Simulation summary

[SevenNet-l3i5 (machine-learned potential)] orthorhombic LaHfNO₂ (Pmma): atomic volume = 14.3 Å^3/atom
[DFT-LDA] hexagonal ordered In₀.₅Ga₀.₅S (P6₃mc): atomic volume = 22.7 Å^3/atom
[GGA-PBEsol] orthorhombic ordered HgSe₀.₇₅Te₀.₂₅ (Pmm2): atomic volume = 30.3 Å^3/atom
[GGA-PBE] tetragonal ScCu₂ (I4/mmm), at 10 GPa: atomic volume = 14.0 Å^3/atom
[GGA-PBE] tetragonal ordered ZnSe₀.₅Te₀.₅ (P-4m2): atomic volume = 26.4 Å^3/atom
[TPSS] rhombohedral ordered AlAs₀.₅Sb₀.₅ (R3m): atomic volume = 26.5 Å^3/atom
[CHGNet 0.3.0 (machine-learned potential)] hexagonal V₆AlSb (P-6m2), at 7.5 GPa: atomic volume = 14.2 Å^3/atom
[GGA-PBEsol] stishovite (SiO₂), at 5 GPa: atomic volume = 7.7 Å^3/atom [observed: SiO2 (P42/mnm) at ambient pressure: volume = 7.77 Å³/atom (diffraction)]